Crystal & Symmetry & Theory & Static dielectric constant & measured \\
\hline
monoclinic YSc$_3$O$_6$ & P2$_1$/m, #11 & DFT-r2SCAN & 20 & - \\
ScGaO3 & Pna21 & DFT-r2SCAN & 15 & - \\
ScAlO3 perovskite & Pnma & DFT-HSE06 & 18 & - \\
BiTcO5 & P-1 & r2SCAN+rVV10 & 13 & - \\
tetragonal Ba$_5$Sr$_2$O$_5$(O$_2$)$_2$ & I4/mmm, #139 & DFT-r2SCAN & 38 & - \\
tetragonal Sr$_2$HfGeO$_6$ & I4/m, #87 & DFT-r2SCAN & 23 & - \\
langasite-type Ca$_3$Ga$_3$TaSi$_2$O$_{14}$ & - & DFT-r2SCAN & 24 & static permittivity 24.6 (langasite type, single crystal, along c, 290 K) \\
orthorhombic BaPa$_2$O$_6$ & Pnma, #62 & DFT-r2SCAN & 16 & - \\
Mg2ScTaO6 & R3 & DFT-r2SCAN & 18 & - \\
monoclinic Sc$_2$ZrO$_5$ & C2/c, #15 & DFT-r2SCAN & 22 & - \\
monoclinic Ca$_2$LaGa$_3$ZrSi$_2$O$_{14}$ & C2, #5 & DFT-HSE06 & 18 & - \\
orthorhombic LaTaO$_4$ & Pna2$_1$, #33 & HSEsol & 40 & LaTaO4 (monoclinic P21/c): static permittivity 21.2 (ceramic, 300 K, infrared reflectivity fit) \\
triclinic NaBa$_8$Cu$_3$(AsO$_4$)$_7$(SO$_4$) & P1, #1 & r2SCAN+U, with HSE06's ε∞ & 7 & - \\
monoclinic Zr(TeO$_3$)$_2$ & P2$_1$/c, #14 & DFT-r2SCAN & 17 & - \\
tetragonal Ba$_3$Ag$_2$Sc$_2$O$_5$Te$_2$ & I4/mmm, #139 & DFT-r2SCAN & 23 & - \\
monoclinic Ca$_9$Y$_2$O$_{12}$ & C2/m, #12 & DFT-HSE06 & 14 & - \\